Computed values

DFT-r2SCAN run on Ca2Pb in Fm-3m finished: theoretical band gap = 0.9 eV; vs experiment: Ca2Pb (Pnma): band gap = 0.46 eV (temperature dependence of resistivity)
r2SCAN+U run on MnAg2TeO6 in R3 finished: volume = 13 Å³/atom
DFT-r2SCAN run on NbSrN2 in P4/nmm finished: theoretical band gap = 0.0 eV
DFT-r2SCAN run on AlCrTi in Imma finished: density = 4.45 g/cm³, energy above competing phases = 105 meV/atom, cohesive energy = 4.11 eV/atom, states at Fermi level = 0.62 per eV per atom
DFT-HSE06 run on ZrAg2Cs2Te4 in C222 finished: theoretical least direct gap = 2.41 eV, density = 5.25 g/cm³, energy above competing phases = -54 meV/atom
r2SCAN+rVV10 run on MgNa2Te2 in Ibam finished: formation energy = -1.1 eV/atom
DFT-r2SCAN run on Be3Ni2Ti in P6/mmm finished: bulk modulus = 167 GPa
the learned potential PET-MAD, at its own relaxed structure and not DFT's run on WCS in Pmmn finished: volume, as a learned potential alone relaxes it = 16.82 Å³ per atom, formation energy, as a learned potential alone relaxes it = 0.208 eV per atom, energy above rivals, as a learned potential alone relaxes it = 719 meV per atom
DFT-r2SCAN run on LuB2C4 in Pmma finished: volume = 10 Å³/atom
DFT-HSE06 run on ClO2BF4 in Cc finished: theoretical least direct gap = 4.06 eV
r2SCAN+D4 run on Bi2Se2S in Pnma finished: volume = 28 Å³/atom
DFT-r2SCAN run on KF3 in R-3m finished: density = 1.87 g/cm³, energy above competing phases = 50 meV/atom, cohesive energy = 2.39 eV/atom
DFT-r2SCAN run on Rh2GdSi in R-3m finished: density = 9.74 g/cm³, energy above competing phases = 29 meV/atom, cohesive energy = 5.93 eV/atom, states at Fermi level = 0.44 per eV per atom
HSE06+D3 run on Tc2BiKO6 in R3 finished: net magnetic moment = 0.0 μB/atom
DFT-r2SCAN run on KNiPS4 in I4/mcm finished: net magnetic moment = 0.0 μB/atom
r2SCAN+U run on Fe2MoO6H in P1 finished: density = 4.16 g/cm³, energy above competing phases = 80 meV/atom